DFT results

When Y3O2 [R-3m] is calculated with r2SCAN meta-GGA, the K_0 is 96 GPa.
We ran PET-OMat-S (machine-learned potential) on AuAgSn4 [Imma] (remark: doubtful: it relaxed to a cell whose proportions differ from the given one's by over 8%) and found that its mean atomic volume is 26.1 Å³/atom.
When Ag2NiSiTe4 [I-42m] is calculated with r2SCAN meta-GGA, the volumetric mass density is 6.034 g/cc, the average nearest-neighbor distance is 2.555 Å, the a-axis lattice constant is 5.886 Å, the unit cell dimension c is 12.92 Å and the mean bond length between the Ni site and its 4 nearest neighbours is 2.471 Å.
We ran r2SCAN+SOC on La2Zr2O7 [Fd-3m] (-1.2% biaxial strain in the (111) plane) and found that its strain energy is 4.295 meV per atom and its average in-plane stress (tensile positive) is -4.064 GPa.
When NbAl8 [I4/mmm] is calculated with optPBE-vdW, the mean atomic volume is 16.6 Å³/atom.
Experimentally, unstrained AgAlSe2 (chalcopyrite, I-42d) has a band gap of 2.55 eV. We ran LMBJ on chalcopyrite AgAlSe2 (uniaxial ε_[110] = +1.6%, ε_⊥ = 0) and found that its calculated lowest direct band-gap energy E_dir is 2.321 eV.
We ran DFT (PBEsol) on GaVO4 [Pnc2] (remark: without LO-TO splitting) and found that its maximum zone-center phonon frequency (no LO-TO splitting) is 863 cm^-1.
We ran HSE06 hybrid DFT on Na3Sr3Sb2Bi [P-62m] and found that its mean atomic volume is 32.4 Å³/atom.
We ran r2SCAN meta-GGA on Ag2HgSiSeTe3 [Cm] (Cm-type order, 50% pairs of dissimilar atoms) and found that its calculated energy gap is 0.00 eV.
When Sr3Nb2O8 [R-3m] is calculated with r2SCAN meta-GGA, the electron effective mass m* is 0.45 m0.
When LuHBrI [P-3m1] is calculated with rev-vdW-DF2, the lowest optical-branch frequency at the BZ center (negative for an imaginary mode) is 13.53 cm^-1.
We ran LAK on Rh2CuAl [P2/m] (lattice fixed to that of Ni2CuAl) and found that its N(E) within ~0.2 eV of E_F is 0.448 states/eV per atom.
In experiments on unstrained Au (Fm-3m), the volume is 16.88 Å³/atom (293 K, diffraction). When Au (+1.5% isotropic strain within the (111) plane) is calculated with EAM (force field), the mean atomic volume is 17.2 Å³/atom.
We ran vdW-DF-cx on C14H12N2Se4 [P-1] (at 2 GPa) and found that its calculated lowest direct band-gap energy E_dir is 0.489 eV.
We ran r2SCAN meta-GGA on Ag5RhPt2 [P3m1] and found that its volumetric mass density is 13.24 g/cc, its average nearest-neighbor distance is 2.799 Å, its a-axis lattice constant is 2.799 Å, its unit cell dimension c is 19.08 Å and its mean bond length between the Ag site and its 12 nearest neighbours is 2.847 Å.
When Cu3Au-type PdCu3 is calculated with r2SCAN meta-GGA, the N(E) within ~0.2 eV of E_F is 0.364 states/eV per atom and the average band velocity magnitude at E_F is 7.280 10⁵ m/s.
We ran SOGGA on HfRuGe [Pnma] (+1% isotropic strain within the (100) plane) and found that its N(E) within ~0.4 eV of E_F is 0.428 states/eV per atom.
We ran MS2 on Ba2Ni2Pd2Sb3 [I-4m2] (remark: doubtful: it includes the strain energy of another functional's geometry) and found that its ΔH_f is -0.53 eV atom⁻¹.
When Mn2Ag2AsS6 [C2/c] is calculated with DFT (PBEsol), the volumetric mass density is 4.941 g/cc, the average nearest-neighbor distance is 2.332 Å, the a-axis lattice constant is 13.63 Å, the lattice parameter b is 10.18 Å, the unit cell dimension c is 5.814 Å and the conventional unit cell angle β is 98.91 degrees.
We ran HSEsol on AgCd2InSe4 [Cm] (lattice fixed to that of AgCd2GaSe4) and found that its calculated lowest direct band-gap energy E_dir is 0.681 eV.
We ran WC on Ti2ZnGa [P4/mmm] and found that its calculated energy gap is 0.00 eV.
We ran r2SCAN meta-GGA on NiCo6Ag [P4/mmm] (at 9 GPa) and found that its mean atomic volume is 11.1 Å³/atom.
We ran Stillinger-Weber (force field) on Hg2Zn3SSe4 [R3m] and found that its K_0 is 64 GPa.
When Mg3Al2O6 [R3m] is calculated with SevenNet-l3i5 (machine-learned potential), the elastic stiffness constant C44 is 54.29 GPa, the Poisson's ratio (Voigt–Reuss–Hill average) is 0.345, the longitudinal sound velocity v_l (polycrystalline) is 8.521 km/s, the polycrystalline transverse sound velocity is 4.142 km/s and the Debye temperature from elastic constants is 627.4 K.
When Ag7AuCd2Sb [Cm] is calculated with DFT (PBEsol), the N(E) within ~0.4 eV of E_F is 0.269 states/eV per atom.
We ran SevenNet-0 (machine-learned potential) on V8Al [Immm] and found that its ΔH_f is -0.05 eV atom⁻¹.
We ran r2SCAN meta-GGA on Cd2Pb8Se3STe6 [Pm] (remark: doubtful: the cells may differ in a second way, such as a distortion that only some of them made, so their differences needn't come from the stated change) and found that its mean bond length between the Pb site and its 4 nearest neighbours is 3.141 Å.
We ran optB88-vdW on C6H9N3Se2 [P21] and found that its electron effective mass m* is 1.72 m0.
When NbMo3SSe7 [P3m1] is calculated with rVV10, the ΔH_f is -0.68 eV atom⁻¹.
When AgCuAl2S4 [I-42m] (+1.5% isotropic strain within the (001) plane) is calculated with HSE06 hybrid DFT, the calculated energy gap is 2.52 eV.
We ran r2SCAN meta-GGA on Y3AgO [P4/mbm] and found that its mean atomic volume is 21.3 Å³/atom.
When PbHgSe2 [P3m1] is calculated with revTPSS, the hole effective mass m_h* harmonically averaged over directions is 0.674 m0.